Computed values

At the DFT-HSE06 level, Mg3Ge2Te6 (space group P-31c) (temperature: 300) shows a phonon thermal conductivity along c at 300 K from Boltzmann transport calculations with the HSE06 hybrid functional of 0.78 W/(m K).
According to DFT-r2SCAN, Al3SiCN3 (space group #31) has a mass density of 3.24 g/cm^3, a decomposition energy ΔEd (compound minus competing phases) of 120 meV atom⁻¹ and an atomization energy per atom of 5.86 eV atom⁻¹.
According to DFT-r2SCAN, CsNaCaI3Br (space group #62) has a modulus of elasticity in shear of 7 GPa and an E of 17 GPa.
At the DFT-PBEsol level, Ti12Ir3Si (space group #202) shows an enthalpy of formation of -0.57 eV atom⁻¹.
According to Boltzmann equation in r²SCAN, with Ca's mass set to 173, Ba6SrCa2Al6O18 (space group R-3m) (temperature: 600, mass of: Ca, mass: 173.0) has a wave-like tunneling fraction of the lattice thermal conductivity at 600 K from the Boltzmann transport equation in r2SCAN with the mass of one element altered of 54.00 %, a Γ_4ph/Γ_total of heat-carrying phonons at 600 K (r2SCAN, BTE, mass of one element changed) of 22.0 %, a phonon mean free path at 50% cumulative lattice thermal conductivity at 600 K (BTE, r2SCAN, one element's mass changed) of 6.6 nm, a BTE-calculated LTC along the a axis at 600 K using r2SCAN with one element assigned a different mass of 1.14 W/(m K), a b-direction κph at 600 K from the Peierls–Boltzmann equation at the r²SCAN level, with one element assigned a different atomic mass of 1.14 W/(m K) and a c-axis lattice thermal conductivity at 600 K from the Boltzmann transport equation in r2SCAN with the atomic mass of one element altered of 0.95 W/(m K).
According to r²SCAN+U, harmonic, tetragonal SrMoO4 (element: Sr) has a lowest q = 0 optical phonon wavenumber at the r2SCAN+U level (negative for an unstable mode) of 96 cm-1, a r2SCAN+U wavenumber of the highest optical mode at Γ excluding the non-analytical term of 903 cm-1, a lowest phonon frequency at cell-doubling wave vectors (r2SCAN+U, negative if imaginary) of 64 cm-1, a frequency of the most unstable phonon mode from r²SCAN+U (negative, or 0 if all modes are stable) of 0 cm-1, a maximum phonon frequency (r2SCAN+U) of 918 cm-1 and an average vibrational frequency from r2SCAN with a Hubbard U correction of 360 cm-1. In experiments on SrMoO4 (I41/a), the highest zone-centre phonon is 886 cm⁻¹ (powder, FT-Raman).
According to DFT-r2SCAN, Sr2CaNb4O8Te (space group #11) (temperature: 300) has a largest eigenvalue of κ_lat (r2SCAN, phonon BTE, T = 300 K) of 10.41 W/(m K), a κL (avg., isotopically pure, 300 K, r2SCAN-BTE) of 7.58 W/(m K), a fractional four-phonon contribution to the inverse lifetime of heat-carrying phonons at 300 K from Boltzmann transport theory at the r2SCAN level of 5.2 %, a Λ at κ_cum/κL = 0.5 (r2SCAN phonon BTE, 300 K) of 18.1 nm, a lattice thermal conductivity along the a axis at 300 K from the Boltzmann transport equation with r2SCAN of 10.20 W/(m K) and a r2SCAN lattice thermal conductivity κL in the b direction at 300 K from the phonon Boltzmann equation of 10.41 W/(m K).
At the DFT-r2SCAN level, K2TaSbO6 (space group R3) shows an optical dielectric constant calculated with r2SCAN of 3.26.